Compound	Space group	System	experimental value	Method	Remark	Volume [Å³/atom]
CoPt2Al4	R-3m	-1.2% biaxial strain in the (0001) plane	-	MACE-MPA-0 (machine-learned potential)	-	14.7
Na$_2$CsNbO$_4$	I$\bar{4}$2m, #121	under biaxial strain of -2% in the (001) plane	-	vdW-DF3-opt2	-	17.6
B$_4$N$_2$PAs	Pmm2, #25	-	-	PET-MAD-S 1.6 (machine-learned potential)	-	9.2
InTe	Fm-3m	+2.4% biaxial strain in the (111) plane	unstrained InTe (Fm-3m): volume 29.22 Å³/atom (diffraction)	TM	-	29.5
Al5As4Sb	R3m	-	-	GFN1-xTB (tight binding)	-	22.4
ordered W$_{0.25}$Mo$_{0.75}$Ru	P$\bar{6}$m2, #187	-	-	r2SCAN	-	14.6
Zr$_3$S$_4$Te$_2$	P$\bar{3}$m1, #164	-	-	r2SCAN+rVV10	-	25.5
CoPtW$_2$P$_4$	P$\bar{3}$m1, #164	-	-	r2SCAN+rVV10	-	14.0
ordered YHg$_{0.75}$Zn$_{0.25}$	P4/mmm, #123	at 8 gigapascals	-	HSE06	-	22.7
CaGaH$_5$	P2$_1$, #4	under biaxial strain of +1% in the (001) plane	-	r2SCAN+D3(BJ)	-	10.4
ordered Cd$_{0.4}$Zn$_{0.6}$S$_{0.2}$Te$_{0.8}$	R3m, #160	-	-	HSE06	-	29.5
TiClBr$_3$	Cc, #9	-	-	rVV10	-	28.5
ordered Bi$_2$AsSe$_{0.5}$S$_{1.5}$	Cm, #8	-	-	SevenNet-l3i5 (machine-learned potential)	-	27.8
ordered Sn$_{0.25}$Ge$_{0.25}$Si$_{0.5}$O$_2$	C2/m, #12	-	-	PBEsol	-	9.3
MgCu2Ga	P4/mmm	-	-	SevenNet-l3i5 (machine-learned potential)	doubtful: it relaxed to a cell whose proportions differ from the given one's by over 8%	14.2
Cu$_3$AsSe$_4$	P$\bar{4}$3m, #215	-	-	r2SCAN	-	21.4
MoNi$_3$Al$_2$	P4/mmm, #123	-	-	EAM (force field)	-	13.8
V$_3$CrSe$_8$	P$\bar{3}$m1, #164	-	-	r2SCAN+rVV10	-	20.5
Y$_2$BiO$_2$	I4/mmm, #139	-	-	r2SCAN	-	20.2
chalcopyrite AgGaSe2	I-42d	-	volume 24.42 Å³/atom (diffraction)	HSE06	-	25.1
ordered W$_{0.5}$Mo$_{0.5}$S$_{1.75}$Se$_{0.25}$	P3m1, #156	under biaxial strain of +0.75% in the (0001) plane	-	HSE06+D3(BJ)	-	17.2
ordered In$_{0.5}$Ga$_{0.5}$P$_{0.5}$Sb$_{0.5}$	R3m, #160	+3.6% axial strain in the [0001] direction	-	r2SCAN+rVV10	-	27.6
MoW$_2$RuCN	Imm2, #44	-	-	r2SCAN+SOC	-	12.0
Mg$_3$Y	Pm$\bar{3}$m, #221	-	-	optB88-vdW	-	25.1
Sn$_3$As$_2$Se$_3$S$_3$	P1, #1	-	-	HSE06	-	27.3
strontium carbonate	R3m, #160	under biaxial strain of -2.25% in the (11$\bar{2}$0) plane	unstrained SrCO3 (Pnma): volume 12.84 Å³/atom (diffraction)	MACE-MPA-0 (machine-learned potential)	-	13.2
BaVO$_2$	R$\bar{3}$m, #166	-	-	HSEsol	not the ground state	13.8
CdAlSbS	R3m, #160	-	-	HSE06	-	27.3
Mg2PdAuAl	C2/c	-	-	OFR2	-	17.7
RuWCN	Amm2, #38	-	-	HSE06	-	10.4
silver aluminum telluride	P3m1, #156	-	AgAlTe2 (I-42d): volume 29.31 Å³/atom (diffraction)	LC-ωPBE	-	25.6
dimolybdenum nitride	P$\bar{3}$1m, #162	-	Mo2N (I41/amd): volume 11.76 Å³/atom (diffraction)	LAK	-	12.6